DFT results

- Mg2Y6N (space group Fm-3m), -0.8% biaxial strain in the (001) plane: r2SCAN+SOC V/N 26.6 Å^3/atom
- NiCu4Ag4 (space group I4/mmm): PET-OMat-S (machine-learned potential) (remark: without LO-TO splitting) highest optical phonon frequency at Γ 202 1/cm
- Rh5Co (space group #164), (0001)-plane biaxial strain: +1%: rVV10 (remark: doubtful: the k-mesh, or the interpolation on it, may be too coarse) magnetocrystalline anisotropy energy E_MCA (positive favors an easy axis) 0.052 meV atom⁻¹, magnetocrystalline anisotropy energy density (positive for an easy axis) 0.586 MJ/m³
- MnPd3Co3Pt (space group #99), cell parameters taken from MnFe3Co3Pt: DFT-HSE06 (remark: doubtful: it relaxed to a cell whose proportions differ from the given one's by over 8%) calculated Eg 0.00 eV
- Mn5Rh (space group #38): v2-sregTM density of states N(E) averaged over approximately EF ± 0.2 eV 1.232 states/eV per atom
- Ge2Sb4SeTe7 (space group #6), sheared by +1.12% between the [010] and [001] axes: B3LYP (remark: doubtful) calculated Eg 0.82 eV
- Na2AlScTe4 (space group #10): DFT-HSE06 V/N 28.2 Å^3/atom
- CoNiPd2 (space group #187): SevenNet-l3i5 (machine-learned potential) single-crystal elastic constant C44 46.45 GPa, Poisson's ratio (Hill) 0.355, polycrystalline longitudinal elastic wave velocity vl 4.900 km/s, polycrystalline shear wave velocity 2.325 km/s, ΘD (elastic) 327.7 K
- Y3Zn2Ga (space group P-3m1): rMS-RPBEl calculated Eg 0.00 eV
- Sc3GaAl3N7 (space group #160): DFT-r2SCAN unit-cell parameter a 3.036 Å, cell parameter along the c axis 51.53 Å, mass density 4.647 g/cm^3, avg. NN distance rNN 2.116 Å, shortest bond length from Al to its first coordination sphere 2.081 Å, maximum first-shell Al–neighbour separation r_max 2.101 Å
- Pt6Se (space group #166): SCAN density of states N(E) averaged over approximately EF ± 0.2 eV 0.610 states/eV per atom
- ordered Sn0.6Si0.4 (space group #166), +2% (0001) biaxial strain, out-of-plane dimension fixed: SCAN density of states N(E) averaged over approximately EF ± 0.2 eV 0.035 states/eV per atom
- Mn2Mo3Pt2Ni3 (space group #123), (110)-plane biaxial strain: +2%: BEEF-vdW density of states N(E) averaged over approximately EF ± 0.2 eV 0.838 states/eV per atom, spin polarization ratio near the Fermi energy -6.83 %, maximum atom-resolved spin moment 3.472 μ_B
- YGaN2 (space group P-3m1): MS2 strong-absorption onset (α = 10 μm⁻¹) 1.849 eV, spectral reflectance at 589 nm 30.74 %, n(589 nm) 3.361, optical constant k at λ = 589 nm 0.626, n(193 nm) 2.332, optical constant k at λ = 193 nm 1.603
- La2Si2O7 (space group #12): DFT-PBEsol V/N 14.7 Å^3/atom [measured: La2Si2O7 (P-1): volume = 13.17 Å³/atom (diffraction)]
- PbCdSn2Se4 (space group #2): PET-MAD-S 1.6 (machine-learned potential) compression modulus 52 GPa